We ran GGA-PBE on NaLaZr2O6 (Fm-3m) and found that its calculated band gap is 2.5 eV.
We ran GGA-PBE on Hf2SiN4 (Cc) and found that its electron band mass is 1.39 m_0.
We ran PET-MAD-S 1.6+D3(BJ) (machine-learned potential) on Ru4Ge3Si (R3) and found that its lowest zone-center optical phonon frequency (negative if imaginary) is 110.7 cm-1.
When antimony telluride (Pnma) is calculated with r²SCAN+D3(BJ), the calculated direct band gap is 0.619 eV.
When R8 silicon is calculated with spline MEAM (force field) (remark: doubtful: this method may have relaxed the cell to another structure than the given one), the average volume per atom is 17 Å^3/atom. In experiments on Si (Fd-3m), the volume is 20.02 Å³/atom (298 K, diffraction).
When L12 LaSn3 (Pm-3m) (+2.25% uniaxial strain along [001]) is calculated with DFT-LDA, the strain energy Es is 2.340 meV atom⁻¹ and the uniaxial stress σ (positive in tension) is 1.150 GPa.
When hafnium silicate (P2) (uniaxial [010] strain of -0.75%) is calculated with r²SCAN, the average volume per atom is 18 Å^3/atom. Experimentally, unstrained HfSiO4 (I41/amd) has a volume of 10.73 Å³/atom (diffraction).
We ran DFT-LDA on copper thiochromite (P2/m) (remark: doubtful: it includes the strain energy of another functional's geometry) and found that its total-energy difference E − E_I41/amd is 104.8 meV atom⁻¹.
When ScY2AlN4 (Cmmm) is calculated with GGA-PBEsol (remark: without LO-TO splitting), the maximum zone-center phonon frequency (no LO-TO splitting) is 666 cm-1.
We ran EAM (force field) on Ta4Co7Cu (C2/m) and found that its bulk modulus K is 187 GPa.
When SiGe (Cm) (-1.6% (001) biaxial strain) is calculated with HSE06@PBE, the calculated direct band gap is 1.191 eV.
When W2Ti2S3Se5 (P3m1) is calculated with GGA-PBE, the DOS within ~0.4 eV of EF is 0.285 states/eV per atom.
When MgMnTe2 (P3m1) is calculated with DFT-LDA (remark: not the ground state), the average volume per atom is 31 Å^3/atom.
We ran GGA-PBEsol on BiRu2AsO6 (R3) (at 3 gigapascals) and found that its ΔV/V0 is -2.256 %.
We ran GW (G0W0@PBE) on HfZrO4 (P-4m2) (-2.25% biaxial strain in the (001) plane, other dimensions held) and found that its calculated band gap is 6.0 eV.
When titanium orthosilicate (F-43m) is calculated with SCAN, the average volume per atom is 20 Å^3/atom.
When ZrNbN2 (P-6m2) is calculated with GGA-PBE, the E_f is -1.5 eV/atom.
When Ba2CoB6O12 (R-3) is calculated with GGA-PBEsol, the E_f is -2.5 eV/atom.
When ZnO (F-43m) (+2% biaxial strain in the (111) plane) is calculated with r²SCAN, the average volume per atom is 12 Å^3/atom. When unstrained ZnO (P63mc) is measured, the volume is 11.90 Å³/atom (293 K, diffraction).
When Sr3Nb2TiO9 (P-3m1) is calculated with WC (remark: doubtful: it includes the strain energy of another functional's geometry), the E_f is -3.1 eV/atom.
We ran DFT-LDA on CaHfNi2C2 (P-4m2) and found that its lattice constant a is 3.528 Å, its unit cell dimension c is 6.560 Å, its mass density is 7.320 g/cm3, its nearest-neighbor distance averaged over all atoms is 1.982 Å, its shortest C–neighbor distance in the first coordination shell is 1.766 Å and its d_max from C to its first coordination shell is 1.766 Å.
We ran PET-MAD-S 1.6 (machine-learned potential) on MgCd3S3Se (Pm) and found that its lowest zone-center optical phonon frequency (negative if imaginary) is 39.42 cm-1.
When PbCaTi2O6 (P4/mmm) is calculated with GGA-PBEsol, the E_f is -2.8 eV/atom.
When AuPO2 (R-3m) is calculated with MACE-MPA-0 (machine-learned potential) (remark: without LO-TO splitting), the maximum zone-center phonon frequency (no LO-TO splitting) is 526 cm-1.